Simulation summary

1. Cu₂CdSnSTe₃ (space group Cm): hybrid DFT (HSE06) (remark: doubtful: it includes the strain energy of another functional's geometry) formation energy -0.4 eV per atom
2. Ti₅In₃ (space group Cmmm): DFT (LDA) (remark: doubtful: it includes the strain energy of another functional's geometry) formation energy -0.2 eV per atom
3. BeZn4Se5 (space group I-4): hybrid DFT (HSE06) formation energy -0.9 eV per atom
4. Sc₅Ag₄Si (space group P4/mmm): DFT (PBEsol) formation energy -0.4 eV per atom
5. Ti₃Cu₄ (space group I4/mmm): PET-OMat-S (machine-learned potential) formation energy -0.1 eV per atom; vs experiment: formation enthalpy -68 kJ/mol (calorimetry)
6. ordered Cd₀.₈Zn₀.₂O (space group R3m): SCAN (remark: doubtful: it includes the strain energy of another functional's geometry) formation energy -1.2 eV per atom
7. CrGa (space group P2₁3): DFT (r2SCAN) (remark: not the ground state; doubtful) formation energy 0.4 eV per atom
8. ordered MgS₀.₆₂₅Se₀.₂₅Te₀.₁₂₅ (space group P3m1): rMS-RPBEl (remark: doubtful: it includes the strain energy of another functional's geometry) formation energy -1.3 eV per atom
9. Mo₂WCo₅Ni₄ (space group Pmm2): DFT (PBEsol) formation energy 0.0 eV per atom
10. Sc5Au3 (space group P4/mmm): hybrid DFT (HSE06) formation energy -0.6 eV per atom
11. ordered Mg₀.₄Cd₀.₆Se₀.₂Te₀.₈ (space group Cm): AM05 (remark: doubtful: it includes the strain energy of another functional's geometry) formation energy -0.5 eV per atom
12. Rh4AuMg3 (space group P4/mmm): vdW-DF-cx (remark: doubtful: it includes the strain energy of another functional's geometry) formation energy -0.2 eV per atom
13. TaTi₂ (space group Fd3̄m): MACE-MPA-0 (machine-learned potential) formation energy 0.2 eV per atom
14. Mg₂ZrSnO₆ (space group R3): DFT (LDA) (remark: doubtful: it includes the strain energy of another functional's geometry) formation energy -2.9 eV per atom
15. Al₂CS (space group R3̄m): hybrid DFT (HSE06) (remark: doubtful: it includes the strain energy of another functional's geometry) formation energy -0.5 eV per atom
16. Sr₅N₂SeS (space group Cm): SevenNet-0+D3(BJ) (machine-learned potential) formation energy -1.3 eV per atom
17. HfWSnS₆ (space group Cm): DFT (LDA) (remark: doubtful: it includes the strain energy of another functional's geometry) formation energy -1.1 eV per atom
18. C₁₀H₁₈Br₂Sb₄Te₂Sn (space group P1̄): DFT (LDA) (remark: doubtful: it includes the strain energy of another functional's geometry) formation energy 0.1 eV per atom
19. Ir₇Ga (space group Fm3̄m): rMS-RPBEl formation energy -0.1 eV per atom
20. D03 Fe₃Al: TM formation energy -0.2 eV per atom; vs experiment: formation enthalpy -0.202 eV/atom (assessed experimental data)
21. Mg₂YPO₆ (space group R3): SevenNet-l3i5 (machine-learned potential) formation energy -2.6 eV per atom
22. HfPtO₄ (space group Cmmm), started as Cmmm: r²SCAN+rVV10 (remark: doubtful: it includes the strain energy of another functional's geometry) formation energy -2.3 eV per atom
23. Zr₂MnIr₂CuAl₂ (space group P4̄m2): DFT (PBEsol) formation energy -0.6 eV per atom
24. TiMnAu₄Zn₂ (space group P4/mmm): DFT (PBEsol) formation energy -0.2 eV per atom